First-principles data

Q: What does DFT-PBEsol give for Sb substituting for Mg (next to 2 P and 2 Se) in Mg4P2Se (P4/mmm) (1 in 16)?
A: The electronic DOS in a window of about ±0.4 eV centered on the Fermi energy is 0.335 states/eV per atom.

Task: estimate the DFT-PBE result for the point defect v(Zr)[0] (6-fold site) in ordered Zr₁.₅Hf₁.₅N₄ (Imm2, orthorhombic) (28-site supercell).
Answer: average outward movement of the atoms coordinating the defect site 0.210 angstrom and greatest distance moved by any host atom 0.219 angstrom

Task: estimate the DFT-PBEsol result for the WMo₂ (001) surface (Fmmm, orthorhombic) (13.4 Å thick film).
Answer: electronic DOS in a window of about ±0.2 eV centered on the Fermi energy 0.758 states/eV per atom

Q: What does DFT-PBEsol give for monoclinic InGaO₃?
A: The average volume per atom is 12.4 Å³/atom.
When InGaO3 (P63/mmc) is measured, the volume is 11.42 Å³/atom (diffraction).

Q: What does optB88-vdW give for the point defect v(B)[0] in a sheet of boron nitride (+1.6% in-plane biaxial strain, 32-atom supercell)?
A: The theoretical maximum bandgap in the neighbourhood of the Fermi energy is 3.090 eV and the theoretical gap between the highest occupied and lowest unoccupied levels is 0.152 eV.

Task: estimate the DFT-PBE result for Ni₃In₂Sb₂ (C2/m, monoclinic).
Answer: a-axis lattice constant 12.24 angstrom, b 4.114 angstrom, cell length c 5.418 angstrom, volumetric mass density 8.347 g/cm³, mean NN distance 2.630 angstrom and conventional unit-cell parameter β 108.7 deg

Task: estimate the vdW-DF-C09 result for the (001) surface of MnP-type NiSi (Pnma) (10.9 Å film).
Answer: work function Φ 4.33 eV
Experiment gives NiSi (Pnma) a work function of 4.7 eV.

Q: What does PBE+D4 give for wurtzite aluminum nitride (P6₃mc, hexagonal)?
A: The theoretical maximum bandgap in the neighbourhood of the Fermi energy is 4.185 eV and the theoretical gap between the highest occupied and lowest unoccupied levels is 4.185 eV.
As measured, AlN (P63mc) has a band gap of 6.2 eV (2H, 300 K).